Simulation summary

a learned potential, in random cells that it relaxed and DFT didn't predicts that monoclinic rhodium zinc silicide Rh8ZnSi3 (Pm) (pair: Si Zn) has an ordering energy from a machine-learning potential, with cells relaxed by the potential rather than by DFT of 1 meV atom⁻¹. r²SCAN+rVV10 gives monoclinic strontium copper tin telluride SrCu2Sn2Te4 (Cm) a low-frequency dielectric constant of 97.9. r2SCAN predicts that the (001) surface plane of tetragonal Zn4Rb3As4I (P4/mmm) has a surface energy of 0.26 J/m2. r2SCAN gives rhombohedral Be4ZnTe4Se (R3m) (temperature: 300) a lattice thermal conductivity along the most conductive direction at 300 K (BTE, r2SCAN) of 33.71 W/(m K), a direction-averaged phonon thermal conductivity of the isotopically pure crystal at 300 K from the Boltzmann transport equation with r2SCAN of 35.97 W/(m K), a proportion of heat-carrying phonon scattering due to four-phonon interactions in an r2SCAN BTE calculation at 300 K of 11.0 %, a mean free path above which phonons carry half of the heat at 300 K (Boltzmann transport, r²SCAN) of 115.2 nm, a lattice thermal conductivity along the a axis at 300 K from the Boltzmann transport equation with r2SCAN of 33.71 W/(m K) and a phonon thermal conductivity along b at 300 K from r²SCAN Boltzmann transport calculations of 33.71 W/(m K). r²SCAN+rVV10 predicts that triclinic SnSr3BaSeS4 (P1) has a formation energy from the elements of -2.03 eV per atom. r2SCAN predicts that CdGe2Te2Br2 (P-3m1) has a volumetric mass density of 5.24 g/cm3, an energy relative to the most stable decomposition products of 1 meV atom⁻¹ and an E_coh of 2.78 eV per atom. r2SCAN gives orthorhombic intermetallic HfBi (Pnma) a K_0 of 81 GPa. In experiments on Cd0.5Zn0.5Te (alloy, F-43m), the thermal conductivity is 2.473 W/(m K) (295 K, photopyroelectric diffusivity and effusivity). r2SCAN predicts that rhombohedral ordered Cd0.5Zn0.5Te (R3m) (temperature: 300) has a r2SCAN BTE lattice thermal conductivity along c at 300 K of 5.05 W/(m K). r2SCAN predicts that tetragonal intermetallic Fe8Co3Cu (P4/mmm) has a volume per atom of 11.5 Å³/atom. r2SCAN gives monoclinic V10K5O27F (Pm) an energy relative to the most stable decomposition products of 11 meV atom⁻¹. r²SCAN+rVV10 gives rhombohedral bismuth(III) telluride (R-3m) a lattice thermal conductivity along the most conductive direction at 300 K (BTE, r2SCAN) of 2.20 W/(m K). r2SCAN predicts that cubic Ti3Sb4O12 (I-43d) has a modulus of rigidity (G) of 24 GPa and an elastic modulus of 56 GPa.